Computed values

## HfTi₃V₂Ta₄C₁₀ [Pm, #6]
r2SCAN meta-GGA results
ρ: 9.985 g cm⁻³
mean nearest-neighbour distance: 2.171 Å
unit-cell parameter a: 5.376 Å
cell parameter along the b axis: 3.110 Å
c-axis length: 12.74 Å
cell angle beta (conventional cell): 98.06 degrees

## La₅Ag₂Sn [I4/mcm, #140], neutral missing Sn atom, pure-element reservoirs, 32-atom supercell
r²SCAN+SOC results
remark: doubtful: it includes the strain energy of another functional's geometry
E_f: 3.16 eV

## Ga₃N₂P (100) [Imm2, #44], film 8.5 angstroms in thickness
DFT-LDA results
electron affinity χ: 4.32 eV

## La3IrNi2Sn3 [P-62m]
r²SCAN+rVV10 results
formation enthalpy: -0.74 eV/atom

## Zr2PdSe6 [C2/m], (100) surface, 9.9 Å film
WC results
IP: 5.07 eV

## Pt₃PdTe₈ [C2/m, #12]
r2SCAN meta-GGA results
unit-cell parameter a: 10.85 Å
cell parameter along the b axis: 8.105 Å
c-axis length: 8.863 Å

## wurtzite MgTe [P63mc]
HSE06 hybrid DFT results
unit-cell parameter a: 4.577 Å
c-axis length: 7.444 Å
measured: a = 4.54, c = 7.395 Å

## LaRh₂B₂N (100) [I4/mmm, #139], film 3.9 angstroms in thickness
DFT (PBEsol) results
remark: doubtful
average DOS within approximately ±0.2 eV of the Fermi level: 0.300 states/eV per atom

## BaCu₂P₂ (100) [P4/nmm, #129], film 8.5 angstroms in thickness
r2SCAN meta-GGA results
surface formation energy: 0.73 J/m²

## MgZn₂Se₃ (100) [I-4m2, #119], film 8.1 angstroms in thickness
HSE06 hybrid DFT results
electron affinity χ: 3.42 eV

## Ba₂NiF₆, (0001)-oriented slab, thickness ≈ 9 Å, indices referred to the ordered cell
HSE06 hybrid DFT results
electron affinity χ: 0.47 eV

## AgAuIn₂O₄ [P2/m, #10]
DFT (PBEsol) results
average volume per atom: 14.6 Å³ per atom

## Sr3Pd3Si [P-1], neutral Sr vacancy (next to 6 Pd and 2 Si), 28-atom cell, from the pure elements
AM05 results
remark: doubtful: it includes the strain energy of another functional's geometry
E_f: 2.68 eV

## YScInAl (110) [F-43m, #216], film 7.5 angstroms in thickness
r²SCAN+SOC results
surface formation energy: 1.10 J/m²

## CaY₂Au₂CuIn₃ [Cm, #8], Pt replacing Au, 1 of 6 replaced
SevenNet-l3i5 (machine-learned potential) results
substitution energy: -0.71 eV

## Y₃Ge₂ (100) [P4/mbm, #127], film 11.3 angstroms in thickness
HISS results
remark: doubtful: it includes the strain energy of another functional's geometry
surface formation energy: 1.32 J/m²

## Ta₅Ru, (010)-oriented slab, film thickness ~14 Å, {110}-oriented with respect to the parent cubic axes, Hf in place of the outermost Ta
DFT (PBEsol) results
WF: 4.61 eV

## HgGa₂Se₂Te₂ [C2, #5]
HSE06 hybrid DFT results
unit-cell parameter a: 8.376 Å
cell parameter along the b axis: 11.32 Å
c-axis length: 5.992 Å

## Ag₅Pb₂O₆ [P-31m, #162], neutral B in an interstitial position, 26 atoms per supercell
r2SCAN meta-GGA results
average DOS within approximately ±0.4 eV of the Fermi level: 0.063 states/eV per atom

## Ag4ZnIn2 [C2/m], (001) surface, 14.6 Å film
DFT-LDA results
WF: 4.30 eV

## Sr₂AsCl [R-3m, #166], neutral As-on-Cl antisite defect, 28 atoms per supercell
DFT (PBEsol) results
remark: doubtful: the moment doesn't fit the electron count, so bands are partly filled on this k-mesh
net μ_spin per cell: 1.408 μ_B
largest on-site spin moment: 0.327 μ_B

## TiMo₂Ge₆ [C222, #21], Si replacing Ge (next to 5 Ge, 2 Mo and 3 Ti), 1 of 24 replaced
DFT (PBEsol) results
substitution energy: -0.34 eV

## 6R-TaS2 [R3m], Lu substituting for Ta (site 1 of 2), 1 in 8
r²SCAN+D3(BJ) results
substitution energy: -1.57 eV

## La₂Ir₃AgSb₄ [C222, #21]
r²SCAN-L results
average DOS within approximately ±0.4 eV of the Fermi level: 0.475 states/eV per atom